Ba14Cu2In4N7 (P2/m): theory against experiment

### Volume
| source | value | notes |
|---|---|---|
| r²SCAN+rVV10 | 29.05 Å³/atom | calculated |
| expt. | 29.25 Å³/atom | 293 K, diffraction |